Computed values

Compound	Space group	Case	Functional	Remark	Result	experimental value
Co4NiPtGa6	I4/mmm, #139	-	DFT-PBEsol	-	min. optical phonon freq. at Γ (imag. as negative) 48.78 1/cm	-
Au2TiAl	P4/mmm	-	r2SCAN+D3(BJ)	-	net magnetization 0.27 μB/atom	-
FeAs2	Pnnm	-	DFT (LDA)	-	calculated E_g 0.25 eV	band gap 0.2 eV (marcasite, single crystal, electrical resistivity)
GaSbO3	R3m	-	DFT-PBEsol	without LO-TO splitting	maximum zone-center phonon frequency (no LO-TO splitting) 663 1/cm	-
RbCrS2	R3m	+2% biaxial strain in the (10-10) plane	PBEsol+DMFT	-	largest local d moment surviving at long times in the paramagnet 3.169 μ_B; maximum instantaneous local moment of a d shell 3.365 μ_B	-
AgC2N3	Pnma, #62	ε_[001] = -3%, uniaxial	DFT-PBEsol	-	min. optical phonon freq. at Γ (imag. as negative) -29.10 1/cm; mean high-frequency relative permittivity 3.691; n_avg (long-wavelength limit, mean over directions) 1.921	-
Ca4TaSbN6	C2, #5	-	HSEsol+SOC	-	compression modulus 123 GPa	-
MgNiO2	P4/mmm, #123	-	PET-OMat-S (machine-learned potential)	-	atomic volume 9.5 Å3/atom	-